Calculations on hexagonal Al1 In1 Se3 (space group P63/mmc) with SevenNet-0 (machine-learned potential) yield an enthalpy of formation of -0.59 eV/atom.
Calculations on trigonal ordered ReS1.5Se0.5 (space group P3m1) with MACE-MPA-0 (machine-learned potential) (remark: doubtful: it includes the strain energy of another functional's geometry) yield an enthalpy of formation of -0.24 eV/atom.
With PBEsol, we obtain for orthorhombic Co1 Fe1 Ni1 Pt1 (space group Pmmm) (ε_biax = +0.8% in the (010) plane) a volume of 12.0 Å³ per atom.
Calculations on Sc4YAlN6 (space group C2/m) with PBE yield a Debye temperature from elastic wave velocities of 792.0 K.
With r2SCAN, we obtain for Pb3TiZr2O9 (space group Cmmm) a first-shell O bond distance (max.) of 2.188 Å.
With HSE06@PBE, we obtain for orthorhombic Ca3 O1 Si1 (space group Imma) a calculated bandgap energy of 0.81 eV. When it is measured, the band gap is 0.87 eV (powder, diffuse reflectance).
With r2SCAN+D3(BJ), we obtain for rhombohedral ordered Mg0.6Zn0.4O (space group R-3m) a m_h* (harmonic average over directions) of 1.129 m_e.
With r2SCAN, we obtain for orthorhombic ordered Sn0.2Si0.3Ge0.5 (space group Imm2) an enthalpy of formation of 0.05 eV/atom.
Calculations on monoclinic ordered Hf0.25Ti0.75O2 (space group P2) with r2SCAN yield a volume of 10.7 Å³ per atom.
Calculations on Ga2AlAs2Sb (space group P3m1) (+1% uniaxial strain along [11-20]) with r2SCAN yield a lowest zone-center optical phonon frequency (negative if imaginary) of 50.22 1/cm.
Calculations on rock-salt SnTe (space group Fm-3m) with r2SCAN yield an isotropic shear modulus μ (Hill approximation) of 27.06 GPa, an E_VRH of 67.36 GPa, an elastic modulus C11 of 123.1 GPa, an elastic modulus C12 of 4.39 GPa, an elastic modulus C44 of 14.99 GPa and a polycrystalline Poisson's ratio ν (Hill average) of 0.245. When it is measured, the shear modulus is 19.7 GPa (ultrasonic pulse echo), the Young's modulus is 51.2 GPa (ultrasonic pulse echo), the C11 is 112.5 GPa (298 K), the C12 is 2.1 GPa (298 K), the C44 is 11.72 GPa (298 K) and the Poisson's ratio is 0.3 (ultrasonic pulse echo).
With PBE, we obtain for tetragonal O2 Zr1 (space group P42/nmc) (ε_biax = -1.2% in the (110) plane) a lowest zone-center optical phonon frequency (negative if imaginary) of 92.92 1/cm, a mean electronic dielectric constant ε_∞ of 5.516 and a direction-averaged n(0) of 2.349. In the lab, O2 Zr1 (tetragonal, P42/nmc) shows a refractive index of 2.05 (film, visible region, approximate). In the lab, unstrained O2 Zr1 (tetragonal, P42/nmc) shows an electronic permittivity of 4.9 (orientation average).
With r2SCAN, we obtain for alpha-Ca2SiO4 (space group P-3m1) a mass density of 3.142 g cm⁻³, an average nearest-neighbour interatomic distance of 1.800 Å, a lattice constant a of 5.571 Å, a unit-cell edge length c of 6.773 Å and a minimum Ca–neighbor distance d_min of 2.097 Å. Experimentally, it has a density of 2.957 g/cm³ (α, 1773 K, X-ray powder diffraction) and a = 5.527 Å (α, 1773 K, X-ray powder diffraction).
Calculations on orthorhombic Ag3 Pt1 (space group Pnnm) with PET-OMat-S (machine-learned potential) yield an enthalpy of formation of -0.01 eV/atom.
With PET-OMAD-S (machine-learned potential), we obtain for rhombohedral B1 In1 P1 Sb1 (space group R3m) an isotropic shear modulus μ (Hill approximation) of 42.61 GPa, an E_VRH of 107.2 GPa, an elastic modulus C11 of 134.4 GPa, an elastic modulus C12 of 39.33 GPa, an elastic modulus C13 of 37.66 GPa and an elastic modulus C33 of 171.0 GPa.
Calculations on tetragonal ordered Ba0.5Sr0.5ZrO3 (space group P4/mmm) with PBEsol yield a volume of 14.3 Å³ per atom.
With rev-vdW-DF2, we obtain for trigonal ordered WSe1.5Te0.5 (space group P3m1) (-3% axial strain along [11-20] at fixed cross-section) an average nearest-neighbour interatomic distance of 2.566 Å, a d_min(W–first shell) of 2.533 Å and a first-shell W bond distance (max.) of 2.725 Å.
Calculations on monoclinic Co1 Ru1 (space group Cm) (uniaxial strain ε = -1.5% along [001]) with PBEsol yield a lattice constant a of 11.05 Å, a length of lattice vector b of 2.579 Å, a unit-cell edge length c of 5.043 Å, a mass density of 11.39 g cm⁻³, an average nearest-neighbour interatomic distance of 2.478 Å and a d_min(Co–first shell) of 2.459 Å.
Calculations on orthorhombic Ge1 Se1 Te5 V3 (space group Fmm2) ([010]–[001] shear strain: +1.5%) with PBE yield an electron effective mass m* of 0.50 m_e.
With r2SCAN, we obtain for monoclinic Cd3 S1 Se2 (space group Cm) (uniaxial strain ε = -0.5% along [001]) a lattice constant a of 22.29 Å, a length of lattice vector b of 4.290 Å, a unit-cell edge length c of 6.949 Å, a mass density of 5.271 g cm⁻³, an average nearest-neighbour interatomic distance of 2.593 Å and a d_min(Se–first shell) of 2.636 Å.
With PBE, we obtain for orthorhombic Sb4 Sc1 Y1 (space group Amm2) a D(E) averaged from about 0.2 eV below to about 0.2 eV above E_F of 0.539 states/eV per atom.
Calculations on rhombohedral ordered SnS0.5Te0.5 (space group R-3m) with PBEsol yield a mass density of 6.077 g cm⁻³, an average nearest-neighbour interatomic distance of 2.954 Å, a lattice constant a of 4.265 Å, a unit-cell edge length c of 20.66 Å and a Sn-site bond length averaged over the 6 nearest neighbours of 3.009 Å.
Calculations on cubic perovskite BaTiO3 with CHGNet 0.3.0 (machine-learned potential) yield a volume of 13.2 Å³ per atom. When it is measured, the volume is 12.87 Å³/atom (diffraction).
Calculations on CuPt-ordered InAlP2 (space group R3m) (-3.6% biaxial strain in the (0001) plane, other dimensions held) with HSE06@PBE yield a calculated E_g^dir of 2.617 eV. When Al0.5In0.5P (alloy, F-43m) is measured, the smallest direct gap is 2.61 eV (film, 6e+17 carriers per cm³, p-type cladding layer in laser structure, photoreflectance).